Simulation summary

HfHg (Pm-3m)
functional: r2SCAN
volume: 20.8 Å³/atom

CaEr6Rh2Po2 (Imm2)
functional: r2SCAN
volume: 27.4 Å³/atom

BaNi(BO3)2 (R-3)
functional: r²SCAN+U
volume: 11.6 Å³/atom

Na2In2GeS6 (Fdd2)
functional: r²SCAN+rVV10
volume: 25.3 Å³/atom
observed: Na2In2GeS6 (Cc): volume 25.07 Å³/atom (293 K, diffraction)

Cs2ThCl6 (P-3m1)
functional: r²SCAN+rVV10
volume: 32.7 Å³/atom
observed: volume 33.68 Å³/atom (diffraction)

LiCuAuSn (P-3m1)
functional: r2SCAN
volume: 17.0 Å³/atom

TaRe2B6 (Cmcm)
functional: PBE
volume: 9.5 Å³/atom

HgFe2Se4 (I-4)
functional: r²SCAN+rVV10
volume: 24.9 Å³/atom

Ba2Mg15Al2 (R-3m)
functional: r2SCAN
volume: 25.6 Å³/atom

BeAlBO4 (Pc)
functional: HSE06
volume: 8.6 Å³/atom

Rb2AgCeF6 (P21/c)
functional: r²SCAN+U
volume: 19.6 Å³/atom

WF5 (tungsten(V) fluoride) (C2/c)
functional: r²SCAN+U+rVV10
volume: 13.1 Å³/atom

Na3CoO4 (I-42m)
functional: r2SCAN
volume: 13.5 Å³/atom

Fe2Se3 (diiron triselenide) (Cmcm)
functional: r2SCAN
volume: 25.5 Å³/atom

Na2S2O7 (sodium pyrosulphate) (C2)
functional: PBE
volume: 14.1 Å³/atom
observed: Na2S2O7 (P-1): volume 12.47 Å³/atom (diffraction)

BaAuTeF (P-6m2)
functional: r²SCAN+rVV10
volume: 25.9 Å³/atom

CsBaVSe4 (P21/m)
functional: PBE
volume: 35.8 Å³/atom

PrPt3B (P4mm)
functional: PBE
volume: 16.9 Å³/atom
observed: volume 16.15 Å³/atom (diffraction)

ZrI2Br (C2/m)
functional: HSE06
volume: 39.9 Å³/atom

RbAgBr3Cl (C2)
functional: r²SCAN+rVV10
volume: 30.7 Å³/atom

NaAgHg2F6 (R3)
functional: r²SCAN+rVV10
volume: 14.1 Å³/atom

CsSrBr3 (Cmcm)
functional: r²SCAN+rVV10
volume: 38.0 Å³/atom

TaNbN (P31m)
functional: PBEsol
volume: 13.2 Å³/atom

Ti3W2O11Cl2 (P21)
functional: r2SCAN
volume: 14.9 Å³/atom